Calculated properties

Task: estimate the r²SCAN result for InN (space group Pnnm).
Answer: theoretical density 6.78 g/cc, formation energy ΔEcp relative to the most competing phases 21 meV atom⁻¹ and E_coh 3.67 eV atom⁻¹
In the lab, InN (P63mc) shows a cohesive energy of 3.86 eV per atom (heats of formation). In the lab, InN (wurtzite, P63mc) shows a density of 6810 kg/m³, or 6.81 g/cm³ (300 K).

Task: estimate the r²SCAN result for the (01-11) facet of Ca9Y2O12 (space group P-3m1).
Answer: surface energy 0.82 J/m2

Q: What does HSE06 give for Cs4TeO5 (space group I4)?
A: The calculated Eg (direct) is 3.48 eV and the calculated E_gap with SO coupling is 3.48 eV.

Task: estimate the r²SCAN result for Tl4UO5 (space group I4/m).
Answer: formation energy ΔEcp relative to the most competing phases -9 meV atom⁻¹

Q: What does r²SCAN+rVV10 give for BaCN2 (space group R-3m)?
A: The bulk modulus K is 66 GPa.
Experiment gives BaCN2 (tetragonal, I4/mcm) a bulk modulus of 69 GPa (powder, 300 K, high-pressure synchrotron X-ray diffraction in diamond anvil cell).

Q: What does r²SCAN+rVV10 give for Na2Ni3Ge4 (space group P-3m1)?
A: The theoretical density is 5.18 g/cc, the E_coh is 3.79 eV atom⁻¹ and the D(EF) is 0.472 per eV per atom.

Q: What does r²SCAN give for TiSn4Ge3O12 (space group R-3)?
A: The bulk modulus K is 35 GPa.

Task: estimate the r²SCAN+rVV10 result for the (11-23) facet of Ba7Bi2O12 (space group R32) (remark: may be polar).
Answer: surface energy 0.96 J/m2

Task: estimate the r²SCAN result for BaThCuZnSi2 (space group P2_1/m).
Answer: bulk modulus K 71 GPa

Task: estimate the r²SCAN result for the (11-20) facet of La3Mg3Ni2Rh (space group P-62m) (no spin).
Answer: surface energy 0.89 J/m2

Task: estimate the r²SCAN result for WReCo2B2 (space group Pmn21).
Answer: formation energy from the elements -0.31 eV atom⁻¹

Q: What does r²SCAN+rVV10 give for SnGe4 (space group I4_1/a)?
A: The net spin moment is 0.00 Bohr magnetons per atom.